When BaAs2 (P6/mmm) is calculated with DFT (LDA), the DOS within ~0.2 eV of EF is 0.455 states/eV per atom and the average vF is 4.647 10⁵ m/s.
When Cd3Bi2 (No. 224) is calculated with optB88-vdW (remark: doubtful), the DOS within ~0.2 eV of EF is 0.366 states/eV per atom.
When Ga2AlNSb2 (No. 119) is calculated with DFT-PBE, the DOS within ~0.2 eV of EF is 0.333 states/eV per atom.
We ran DFT-PBE on MnFePd6 (No. 123) and found that its DOS within ~0.2 eV of EF is 0.692 states/eV per atom, its degree of spin polarisation around EF is -18.72 % and its maximum site-projected spin moment is 3.726 Bohr magnetons.
We ran DFT-PBEsol on Ag2NiSn (No. 225) and found that its DOS within ~0.2 eV of EF is 0.504 states/eV per atom and its average vF is 6.466 10⁵ m/s.
We ran DFT-PBE on ZrVN2 (No. 44) and found that its DOS within ~0.2 eV of EF is 0.538 states/eV per atom, its average vF is 1.998 10⁵ m/s, its degree of spin polarisation around EF is -20.38 % and its maximum site-projected spin moment is 0.430 Bohr magnetons.
We ran DFT-PBEsol on NiAs-type AuSn and found that its DOS within ~0.2 eV of EF is 0.326 states/eV per atom and its average vF is 11.49 10⁵ m/s.
We ran DFT-PBE on Co2CuIn (No. 156) and found that its DOS within ~0.2 eV of EF is 0.848 states/eV per atom, its maximum site-projected spin moment is 1.808 Bohr magnetons, its free-carrier plasma energy averaged over all directions is 5.531 eV, its basal-plane Drude plasma energy ħω_p is 5.629 eV, its ωp ∥ c is 5.329 eV and its ρ × λ (directional average) is 10.64 10⁻¹⁶ Ω m².
When a two-dimensional (2D) nanosheet of Zr2SSe2Te (isotropic in-plane strain of +2%) is calculated with DFT (LDA) (remark: doubtful), the DOS within ~0.2 eV of EF is 0.090 states/eV per atom.
When IrCu3 (No. 65) is calculated with DFT (LDA), the DOS within ~0.2 eV of EF is 0.547 states/eV per atom and the average vF is 5.193 10⁵ m/s.
When InGaBSb3 (No. 44) is calculated with DFT-r2SCAN (remark: doubtful), the DOS within ~0.2 eV of EF is 0.048 states/eV per atom.
When AuInSn2 (No. 164) is calculated with rev-vdW-DF2, the DOS within ~0.2 eV of EF is 0.357 states/eV per atom and the average vF is 9.311 10⁵ m/s.
We ran MS2 on PtPd3Ni2Si3 (No. 38) ([100] axis strained by +3%, remaining dimensions unchanged) and found that its DOS within ~0.2 eV of EF is 0.223 states/eV per atom.
When Zn4P2S (No. 123) is calculated with PW91 (remark: doubtful), the DOS within ~0.2 eV of EF is 0.295 states/eV per atom.
We ran DFT-PBE on CoPdSi2 (No. 4) (+2% isotropic strain within the (100) plane) and found that its DOS within ~0.2 eV of EF is 0.430 states/eV per atom, its strain energy is 6.282 meV atom⁻¹ and its direction-averaged in-plane stress σip (positive for tension) is 3.806 GPa.
When NbMoNi6 (No. 187) is calculated with DFT-r2SCAN, the DOS within ~0.2 eV of EF is 0.659 states/eV per atom.
We ran PBE+D3(BJ) on NbPtTe4 (No. 10) and found that its DOS within ~0.2 eV of EF is 0.647 states/eV per atom.
We ran optB86b-vdW on GeSiSb2Cl2 (No. 25) and found that its DOS within ~0.2 eV of EF is 0.387 states/eV per atom.
When a sheet of Zr2HfSnTe8 (-0.8% biaxial strain in its plane) is calculated with DFT (LDA) (remark: doubtful), the DOS within ~0.2 eV of EF is 0.324 states/eV per atom.
When La2CoAlO6 (No. 123) is calculated with DFT-r2SCAN (remark: doubtful), the DOS within ~0.2 eV of EF is 0.173 states/eV per atom and the degree of spin polarisation around EF is 64.82 %.
When HfTaTi2Si4 (No. 47) is calculated with DFT (LDA), the DOS within ~0.2 eV of EF is 0.565 states/eV per atom.
We ran DFT-r2SCAN on TiAl (R-3m) and found that its DOS within ~0.2 eV of EF is 1.040 states/eV per atom.
When TiPtSi2 (No. 31) (+0.75% isotropic strain within the (001) plane) is calculated with DFT-PBE, the DOS within ~0.2 eV of EF is 0.440 states/eV per atom, the strain energy is 1.183 meV atom⁻¹ and the direction-averaged in-plane stress σip (positive for tension) is 1.791 GPa.
We ran DFT-PBEsol on Mn3Sn (P63/mmc) (spins ferromagnetic) (remark: doubtful) and found that its DOS within ~0.2 eV of EF is 0.895 states/eV per atom and its degree of spin polarisation around EF is 9.60 %.
We ran WC on Rh (No. 225) and found that its DOS within ~0.2 eV of EF is 1.296 states/eV per atom, its average vF is 6.115 10⁵ m/s, its shear modulus (VRH average) is 166.3 GPa, its E_VRH is 418.7 GPa, its elastic modulus C11 is 451.7 GPa and its elastic modulus C12 is 208.3 GPa. In the lab, it shows a shear modulus of 147 GPa (fcc, 298 K, annealed), a Young's modulus of 372 GPa (298 K), a C11 of 412.6 GPa (single crystal, 300 K) and a C12 of 193.5 GPa (single crystal, 300 K).
When Pd2Pt3Ni3 (No. 47) (in the Fe2Pt3Ni3 lattice) is calculated with DFT-PBEsol, the DOS within ~0.2 eV of EF is 1.577 states/eV per atom, the degree of spin polarisation around EF is -40.46 % and the maximum site-projected spin moment is 0.734 Bohr magnetons.
When HfZr2VN4 (P4mm) (+2% biaxial strain in the (001) plane) is calculated with DFT-PBEsol, the DOS within ~0.2 eV of EF is 0.527 states/eV per atom, the degree of spin polarisation around EF is 35.80 % and the maximum site-projected spin moment is 1.324 Bohr magnetons.
We ran DFT (LDA) on LuRh2InBi (No. 107) and found that its DOS within ~0.2 eV of EF is 0.446 states/eV per atom.
We ran DFT-r2SCAN on CaLaTa2O6 (No. 225) and found that its DOS within ~0.2 eV of EF is 0.333 states/eV per atom.
When Pt2InAs (No. 31) is calculated with DFT-PBE, the DOS within ~0.2 eV of EF is 0.294 states/eV per atom.
We ran DFT-r2SCAN on NiCdIn8 (No. 21) and found that its DOS within ~0.2 eV of EF is 0.409 states/eV per atom.
We ran DFT-PBEsol on Li2FeTe2 (P-4m2) (remark: not the ground state) and found that its DOS within ~0.2 eV of EF is 0.778 states/eV per atom, its degree of spin polarisation around EF is -98.03 % and its maximum site-projected spin moment is 3.543 Bohr magnetons.